Calculated properties

Formula & Symmetry & Case & Theory & Remark & Result & observed \\
\hline
Ba₂SrPbPt₂O₆ & Cm, no. 8 & - & r2SCAN+rVV10 & doubtful & mean electron effective mass 0.41 m_e & - \\
RbTaAs2 & I-42d & - & DFT (PBEsol) & - & hole mass (harmonic mean over directions) 0.299 m_e & - \\
ZnMnP & P4/nmm, no. 129 & - & HSE06 hybrid DFT & doubtful: it relaxed to a cell whose proportions differ from the given one's by over 8% & net magnetic moment 1.33 μB/atom & - \\
chalcopyrite CuBSe₂ & - & (001)-plane biaxial strain: +1.5% & r2SCAN meta-GGA & - & static dielectric constant 10.0 & - \\
HfNb₂Te₆ & P3̄1m, no. 162 & - & vdW-DF-cx & - & formation energy -0.54 eV/atom & - \\
In₂Al₂PSb₂As & C2, no. 5 & with the lattice vectors of Ga₂Al₂PSb₂As & SCAN & - & calculated smallest direct gap 1.506 eV & - \\
c-titanium disulfide & - & - & DFT-LDA & - & volume 17.9 Å³/atom & TiS2 (C2/m): volume 39.12 Å³/atom (diffraction) \\
Cu2HgSiSeS3 & Cm & - & evGW0@r2SCAN & - & calculated band gap 1.06 eV & - \\
RuWO₅ & Amm2, no. 38 & - & DFT (PBEsol) & without LO-TO splitting & highest zone-center phonon frequency 902 cm-1 & - \\
Zn₂Cd₂STe₃ & C2, no. 5 & - & DFT (PBEsol) & - & calculated band gap 0.82 eV & - \\
TlAlO₂ & P6₃/mmc, no. 194 & - & MS0 & - & volume 12.5 Å³/atom & TlAlO2 (R-3m): volume 14.90 Å³/atom (diffraction) \\
TiNbSn₂As₂ & P4mm, no. 99 & - & HSE06 hybrid DFT & - & calculated band gap 0.00 eV & - \\
Pb₃STe₂ & P3̄m1, no. 164 & - & r2SCAN meta-GGA & - & highest zone-centre vibration of the computed cell 178.1 cm⁻¹ & - \\
CaYC4 & Cmmm & - & optB88-vdW & without LO-TO splitting & highest zone-center phonon frequency 1766 cm-1 & - \\
ZrVAg & P4/nmm, no. 129 & pressure: 2.5 GPa & SevenNet-0 (machine-learned potential) & - & volume 18.0 Å³/atom & - \\
NaPtAgGe₂ & I4̄m2, no. 119 & - & PBEsol+SOC & - & density of states within about 0.2 eV of the Fermi level 0.393 states/eV per atom & - \\
Hg₃Ga₃Te₂SeI₃ & P31m, no. 157 & - & r2SCAN+D3(BJ) & - & lowest optical phonon at the zone centre (negative if imaginary) 28.14 cm⁻¹ & - \\
TiMoGeC₃ & P3m1, no. 156 & (0001)-plane biaxial strain: +0.8% & r2SCAN meta-GGA & - & density of states within about 0.4 eV of the Fermi level 0.172 states/eV per atom; energy relative to the unstrained cell 1.929 meV/atom; mean in-plane stress, positive in tension 2.914 GPa & - \\
ZrVSi & P4/nmm, no. 129 & - & RPA@r2SCAN & - & formation energy -0.77 eV/atom & - \\
MgZnBe₂Se₄ & I4̄, no. 82 & - & PET-MAD-S 1.6+D3(BJ) (machine-learned potential) & - & volume 20.2 Å³/atom & - \\
CV₂ & P3̄m1, no. 164 & -2.4% axial strain in the [112̄0] direction & HSE06 hybrid DFT & - & calculated band gap 0.00 eV & unstrained VC0.5 (alloy, orthorhombic, Pbcn): band gap 0 eV (a metal, no gap) \\
Ta₂WNb₂ & I4mm, no. 107 & - & PET-OMat-S (machine-learned potential) & - & shear modulus (Hill average) 30.32 GPa; Young's modulus (Hill average) 86.50 GPa; elastic constant C11 264.6 GPa; elastic constant C12 165.5 GPa; elastic constant C13 161.0 GPa; elastic constant C33 257.6 GPa & - \\
Mn₂SnS₄ & Cmmm, no. 65 & strained +2.25% in shear between [010] and [100] & OFR2 & - & net magnetic moment 0.00 μB/atom & - \\
Co₃N (tricobalt nitride) & P6₃22, no. 182 & (112̄0)-plane biaxial strain: -0.75% & PET-OMat-S (machine-learned potential) & - & volume 9.6 Å³/atom & - \\
HfCoNiSi3 & R3m & -0.5% biaxial strain in the (0001) plane & r2SCAN meta-GGA & - & volume 14.3 Å³/atom & - \\
Ta₂GaC & R3m, no. 160 & - & PET-OMat-S (machine-learned potential) & - & elastic constant C44 124.5 GPa; Poisson's ratio (Hill average) 0.264; longitudinal speed of sound in a polycrystal 5.110 km/s; transverse speed of sound in a polycrystal 2.893 km/s; elastic Debye temperature 393.4 K & - \\
TiAgB & Cmcm & -1.2% biaxial strain in the (100) plane & DFT (PBEsol) & without LO-TO splitting & highest zone-center phonon frequency 887 cm-1 & - \\
ordered Sn₀.₅Ge₂.₅C & R3m, no. 160 & - & PET-OMAD-S (machine-learned potential) & without LO-TO splitting & highest zone-center phonon frequency 810 cm-1 & - \\
PbHfO3 & R3m & -1.5% biaxial strain in the (0001) plane & DFT-LDA & - & calculated band gap 2.81 eV & unstrained PbHfO3 (perovskite, Pbam): band gap 3.4 eV (optical measurement) \\
Fr₂TlInBr₆ & Fm3̄m, no. 225 & - & HLE16 & - & hole mass (harmonic mean over directions) 0.876 m_e & - \\
FrPb₂F₅ & I4/mmm, no. 139 & - & PBEsol+SOC & - & calculated smallest direct gap 3.076 eV & - \\
MgZrAuAg & F-43m & - & r2SCAN meta-GGA & without LO-TO splitting & highest zone-center phonon frequency 237 cm-1 & - \\